{"formula": "ordered Mg0.4Cd0.4Zn0.2Te", "sg": "R3m, #160", "xc": "PBEsol", "DOS within ~0.2 eV of E_F [states/eV per atom]": 0.339}
{"formula": "PtRhMn4", "sg": "F-43m, #216", "xc": "r²SCAN", "remark": "not the ground state", "DOS within ~0.2 eV of E_F [states/eV per atom]": 1.062, "electron spin polarization in an energy window around E_F [%]": 38.05, "largest on-site spin moment [Bohr magnetons]": 1.602}
{"formula": "PtIrBa2S6", "sg": "Fm-3m, #225", "xc": "PBEsol", "remark": "doubtful", "DOS within ~0.2 eV of E_F [states/eV per atom]": 1.261}
{"formula": "CoAl", "sg": "Pnma, #62", "case": "at the lattice parameters of TiCo", "xc": "r²SCAN", "DOS within ~0.2 eV of E_F [states/eV per atom]": 0.962}
{"formula": "GaIn2Zn2Ge", "sg": "P1, #1", "case": "biaxially strained by +0.8% in the (001) plane", "xc": "PBEsol", "DOS within ~0.2 eV of E_F [states/eV per atom]": 0.330, "E_strained − E_unstrained [meV atom⁻¹]": 0.852, "half-trace of the in-plane stress tensor (compression negative) [GPa]": 0.868}
{"formula": "Mo4Ta3", "sg": "R3m, #160", "xc": "r²SCAN", "DOS within ~0.2 eV of E_F [states/eV per atom]": 0.502, "energy per atom referenced to the I4/mmm structure [meV atom⁻¹]": 57.39}
{"formula": "Pt4AgZn3", "sg": "I4/mmm", "case": "on the lattice of Pt4CuZn3", "xc": "r²SCAN", "DOS within ~0.2 eV of E_F [states/eV per atom]": 0.238}
{"formula": "La6GaPb2", "sg": "Amm2", "xc": "HSE06", "DOS within ~0.2 eV of E_F [states/eV per atom]": 0.840}
{"formula": "V3Nb2N5", "sg": "P-6m2, #187", "xc": "r²SCAN", "DOS within ~0.2 eV of E_F [states/eV per atom]": 0.128}
{"formula": "AgCu3Zn4", "sg": "P4/mmm", "case": "+1.5% uniaxial strain along [001]", "xc": "r²SCAN-L", "DOS within ~0.2 eV of E_F [states/eV per atom]": 0.255}
{"formula": "aluminum antimonide", "sg": "Cmcm, #63", "xc": "WC", "DOS within ~0.2 eV of E_F [states/eV per atom]": 0.339, "average Fermi velocity [10⁵ m/s]": 8.278}
{"formula": "C15 Ir2Ca", "xc": "PBEsol", "DOS within ~0.2 eV of E_F [states/eV per atom]": 0.958}
{"formula": "Mo5NbTi", "sg": "Fmm2, #42", "case": "+0.5% uniaxial deformation along [010]", "xc": "PBEsol", "DOS within ~0.2 eV of E_F [states/eV per atom]": 0.815, "E_strained − E_unstrained [meV atom⁻¹]": 0.272, "σ_uniaxial (tensile > 0) [GPa]": 1.233}
{"formula": "Cu3TiZr2", "sg": "P4/mmm, #123", "xc": "PBEsol", "DOS within ~0.2 eV of E_F [states/eV per atom]": 1.226, "electron spin polarization in an energy window around E_F [%]": 2.76, "Voigt–Reuss–Hill shear modulus [GPa]": 27.21, "VRH Young's modulus [GPa]": 76.45, "elastic modulus C11 [GPa]": 149.8, "elastic modulus C12 [GPa]": 117.3}
{"formula": "K2NiF4-type NiLa2O4", "case": "+4.5% uniaxial deformation along [001]", "xc": "PBEsol", "remark": "not the ground state", "DOS within ~0.2 eV of E_F [states/eV per atom]": 0.435, "electron spin polarization in an energy window around E_F [%]": -52.94, "largest on-site spin moment [Bohr magnetons]": 0.171, "observed": "unstrained NiLa2O4 (P42/ncm): ordered moment 1.7 μB (for Ni, roughly)"}
{"formula": "Ag2PdSe", "sg": "Cmcm, #63", "case": "biaxially strained by -0.75% in the (001) plane", "xc": "LDA", "DOS within ~0.2 eV of E_F [states/eV per atom]": 0.135}
{"formula": "Al2Fe5", "sg": "R-3m, #166", "xc": "r²SCAN", "DOS within ~0.2 eV of E_F [states/eV per atom]": 0.625, "electron spin polarization in an energy window around E_F [%]": -45.18, "largest on-site spin moment [Bohr magnetons]": 2.561}
{"formula": "Au4Hf", "sg": "I4/mmm, #139", "xc": "r²SCAN+D3(BJ)+SOC", "DOS within ~0.2 eV of E_F [states/eV per atom]": 0.317}
{"formula": "BiSc4Se3", "sg": "Pmmm, #47", "case": "+2.4% uniaxial deformation along [010]", "xc": "WC", "DOS within ~0.2 eV of E_F [states/eV per atom]": 0.597}
{"formula": "BiCu3Se4", "sg": "P-43m, #215", "xc": "r²SCAN-L", "DOS within ~0.2 eV of E_F [states/eV per atom]": 0.694}
{"formula": "Ag4NiIn3", "sg": "P2/m", "case": "+2% biaxial strain in the (100) plane", "xc": "PBEsol", "DOS within ~0.2 eV of E_F [states/eV per atom]": 0.335, "E_strained − E_unstrained [meV atom⁻¹]": 5.195, "half-trace of the in-plane stress tensor (compression negative) [GPa]": 2.292}
{"formula": "AlNi6Te2", "sg": "I4mm, #107", "xc": "PBEsol", "DOS within ~0.2 eV of E_F [states/eV per atom]": 0.635}
{"formula": "BiBaF6", "sg": "R-3m, #166", "case": "pressure: 8 GPa", "xc": "SCAN", "DOS within ~0.2 eV of E_F [states/eV per atom]": 0.386}
{"formula": "YMnPdP2", "sg": "I-4m2", "case": "on the lattice of YMnNiP2", "xc": "PBEsol", "DOS within ~0.2 eV of E_F [states/eV per atom]": 0.522}
{"formula": "GaIr3", "sg": "Fm-3m, #225", "xc": "r²SCAN", "DOS within ~0.2 eV of E_F [states/eV per atom]": 0.897, "average Fermi velocity [10⁵ m/s]": 2.423, "electron spin polarization in an energy window around E_F [%]": -16.29, "largest on-site spin moment [Bohr magnetons]": 0.671}
{"formula": "Ti5Si", "sg": "R32, #155", "case": "pressure: 7.5 GPa", "xc": "r²SCAN", "DOS within ~0.2 eV of E_F [states/eV per atom]": 0.770}
{"formula": "Ru2Al3", "sg": "I4/mmm", "xc": "r²SCAN-L", "remark": "doubtful: the average over energy may be far from the value at the Fermi level itself, and can even change the other way", "DOS within ~0.2 eV of E_F [states/eV per atom]": 0.252}
{"formula": "FeY6Sb2", "sg": "P-62m, #189", "xc": "HSE06", "DOS within ~0.2 eV of E_F [states/eV per atom]": 0.588, "electron spin polarization in an energy window around E_F [%]": 40.76, "largest on-site spin moment [Bohr magnetons]": 2.885}
{"formula": "Co3Cr", "sg": "P6_3/mmc, #194", "xc": "PBEsol", "DOS within ~0.2 eV of E_F [states/eV per atom]": 1.181}
{"formula": "TiTaSi", "sg": "I4/mmm", "xc": "r²SCAN", "DOS within ~0.2 eV of E_F [states/eV per atom]": 0.495}
{"formula": "CuV2", "sg": "Fmmm, #69", "case": "biaxially strained by +0.8% in the (001) plane", "xc": "WC", "DOS within ~0.2 eV of E_F [states/eV per atom]": 0.823, "average Fermi velocity [10⁵ m/s]": 3.324, "E_strained − E_unstrained [meV atom⁻¹]": 1.628, "half-trace of the in-plane stress tensor (compression negative) [GPa]": 2.245}
{"formula": "NiIr3", "sg": "P4/mmm, #123", "xc": "MS-B86bl", "DOS within ~0.2 eV of E_F [states/eV per atom]": 0.964, "average Fermi velocity [10⁵ m/s]": 4.683}